First-principles data

According to PBE, the Ge5Si2C (11-20) surface (space group P3m1, no. 156) (5.6-Å-thick slab) has a density of states within about 0.2 eV of the Fermi energy of 0.288 states/eV per atom.
According to PBE, Zr substituting for Sc (site 2 of 2) in Sc2GaAlO6 (space group R3) (1 in 8) has a substitution energy E_sub of 2.5 eV.
According to rev-vdW-DF2, a sheet of 2H-WTe2 (space group P63/mmc) (1 layer) has a direction-averaged hole mass m_h (harmonic mean) of 0.413 m₀.
According to r2SCAN, a substitutional C impurity at the As site (site 1 of 2) in In4NAs2Sb (space group Pmm2, no. 25) (dopant: C, 25%) has a density of states within about 0.4 eV of the Fermi energy of 0.178 states/eV per atom.
According to PBE0, Sc2S2Se (space group I-4m2, no. 119) has a calculated E_gap of 2.0 eV.
At the LDA level, ZrTiGe2 (zirconium titanium germanide) (space group P-6m2, no. 187) (remark: doubtful: it includes the strain energy of another functional's geometry) shows a ΔE_f of -0.7 eV per atom.
According to PBEsol, a substitutional Zn impurity at the Cu site in CuAlTe2 (copper aluminum telluride) (space group R-3m, no. 166) (substitution level 1/7) has a substitution energy E_sub of -0.4 eV.
According to LDA, a substitutional F impurity at the O site (next to 3 Ru) in WRu3O8 (tungsten ruthenium oxide) (space group R-3, no. 148) (dopant: F, 6.25%) has a density of states within about 0.4 eV of the Fermi energy of 0.564 states/eV per atom.
At the PBEsol level, rutile VO2 (space group P42/mnm) shows an average volume per atom of 10 Å³ per atom. Experimentally, VO2 (P42/mnm) has a volume of 9.77 Å³/atom (diffraction).
According to PBE, α-MnS (space group Fm-3m) (remark: not the ground state) has an a of 5.105 Å. When it is measured, a = 5.224 Å (face-centred cubic).
According to PET-OMAD-S (machine-learned potential), the (110) surface of Pb3S2Se (space group I4/mmm) (6.0 Å film) has an E_surf of 0.2 J/m2.
According to HSE06@PBE, the Cs4CdAsP (11-20) surface (space group R3m, no. 160) (6.2-Å-thick slab) has a calculated minimum vertical band gap of 0.928 eV.
At the PBEsol level, a (110) film of PdSn4 (about 8 Å thick) shows an a of 6.410 Å, a lattice parameter b of 6.560 Å, a mean distance to the closest neighbouring atom of 2.695 Å and a thickness between the outermost atoms of 7.328 Å.
At the HSE06 level, the Li2VO2F (100) surface (space group C2/m, no. 12) (8.8-Å-thick slab) shows a vacuum work function of 3.3 eV.
According to PBE, In3Al2GaN6 (indium aluminum gallium nitride) (space group P31m, no. 157) has an average volume per atom of 13 Å³ per atom.
According to PBE, the (010) surface of Al2O3 (space group Pnnm) (9.7 Å film) has an ionisation energy of 7.4 eV.